diamond cubic Si in Fd-3m, (111) surface, 6.3 Å film, hydrogen-capped
functional: LDA
valence band maximum below the vacuum level: 5.0 eV

tantalum digermanide(0001) slab in P6222, 9.0 Å film
functional: r2SCAN
remark: doubtful: it includes the strain energy of another functional's geometry
surface energy σ: 1.9 J m-2

PbSiC2 in P3m1
functional: PBEsol
remark: doubtful
mean clamped-ion dielectric constant: 10.64
static refractive index n(0) averaged over directions: 3.263

layered lithium cobalt oxide(11-20) slab, 4.3 Å film
functional: PBE
WF: 4.4 eV
experiment: LiCoO2 (R-3m): work function 4.36 eV (p-type)

hcp cobalt(0001) slab in P63/mmc, 14.1 Å film
functional: r2SCAN
net magnetic moment μ: 1.8 μ_B/atom

hexagonal lanthanum oxysulfide in P-3m1, neutral O vacancy defect, 30-atom cell, from the pure elements
functional: PBEsol
energy of formation: 6.4 eV

SiTa2V3(10-10) slab in P63/mmc, 4.3 Å film
functional: PET-MAD-S 1.6 (machine-learned potential)
surface energy σ: 3.1 J m-2

B2CaN6Zn5 in I4/mmm
functional: MACE-MPA-0 (machine-learned potential)
frequency of the highest optical mode at Γ in the computed cell: 1706 cm⁻¹

2H graphite (carbon), neutral H in an interstitial position, 36-atom cell
functional: LDA
remark: doubtful: the moment doesn't fit the electron count, so bands are partly filled on this k-mesh
net μ_spin per cell: 0.601 Bohr magnetons
maximum site-projected spin moment: 0.109 Bohr magnetons

GeIrPtSi(100) slab in Pmn21, 7.2 Å film
functional: PET-MAD-S 1.6 (machine-learned potential)
surface energy σ: 1.7 J m-2

PtRb2S2 in Immm
functional: PBE
cell volume per atom: 27 Å³/atom
experiment: volume 26.33 Å³/atom (diffraction)

lead chromate(010) slab in Cmmm, 6.7 Å film
functional: PBEsol
DOS within ~0.2 eV of EF: 0.422 states/eV per atom
spin polarisation in the vicinity of the Fermi level: 79.17 %
maximum site-projected spin moment: 1.541 Bohr magnetons

CoNi3Si8 in Pmmm, substitutional Mn on the Ni site (site 1 of 2), 1 in 6
functional: PBE
substitution energy: 0.3 eV

β-gallium selenide, two-dimensional crystal, 3 layers
functional: LDA
electron affinity χ: 4.2 eV
experiment: GaSe (phase not stated): electron affinity 3.35 eV

CsF4Rb3 in Pm-3m
functional: PBEsol
theoretical band gap Eg: 5.2 eV

Ga3In2Sb5 in C2, substitutional Be on the Ga site (site 2 of 2), 1 in 9
functional: r2SCAN
lattice parameter along the a axis: 13.96 Å
unit cell dimension b: 6.259 Å
cell length c: 9.883 Å
average bond length at the dopant site (4 nearest neighbors): 2.479 Å
relative variation of the volume per atom: -1.873 %

GaSTeTl in R3m, two-dimensional crystal, 2 layers
functional: PBEsol+D3(BJ)-ATM
N(EF): 0.263 states/eV per atom

GeN8Si4Sn in Pm
functional: MACE-MPA-0 (machine-learned potential)
cell volume per atom: 12 Å³/atom

β-magnesium chloride in P-3m1
functional: vdW-DF-C09
theoretical band gap Eg: 5.5 eV
experiment: MgCl2 (R-3m): band gap 9.2 eV

Bi2Sb2SeTe5 in Pm, sheet, 2 layers
functional: HSE06@PBE
remark: doubtful
valence band maximum below the vacuum level: 5.1 eV

CoNiPd in P3m1
functional: MACE-MPA-0 (machine-learned potential)
heat of formation: 0.1 eV atom⁻¹

potassium hexafluorobismuthate in Ia-3, neutral K vacancy defect, 32-atom cell
functional: PBEsol+D3(BJ)
net μ_spin per cell: 0.997 Bohr magnetons
maximum site-projected spin moment: 0.106 Bohr magnetons

silver, Mg substitutional, 1 in 27
functional: PBE
remark: doubtful
substitution energy: -0.8 eV

Ge in P43212, In substituting for Ge (site 1 of 2), 1 in 24
functional: r2SCAN
theoretical electronic gap between occupied and empty levels: 0.000 eV

AlInO3 in Cm
functional: MACE-MPA-0 (machine-learned potential)
θD from the mean sound velocity: 407.0 K

BeVMn in Ama2, (010) surface, 3.9 Å film
functional: PBEsol
remark: doubtful
DOS within ~0.2 eV of EF: 0.912 states/eV per atom

TaNbAsP in Imm2, (010) surface, 6.8 Å film
functional: PBEsol
DOS within ~0.2 eV of EF: 0.622 states/eV per atom

niobium oxide arsenate in P4/nmm
functional: PBE
cell volume per atom: 14 Å³/atom

ZrVC2 in P4/mmm, neutral C vacancy (next to 2 V and 4 Zr), under +1.5% of biaxial strain in the (001) plane, 32-atom cell, from the pure elements
functional: PBEsol
energy of formation: 0.4 eV

sodium bifluoride in R-3m
functional: PBE
theoretical largest gap near EF: 6.776 eV
theoretical electronic gap between occupied and empty levels: 6.776 eV

LaNb2O8Sc in Cm
functional: PBEsol
cell volume per atom: 13 Å³/atom

GeNiPdSi in Pmn21
functional: r2SCAN
cell volume per atom: 14 Å³/atom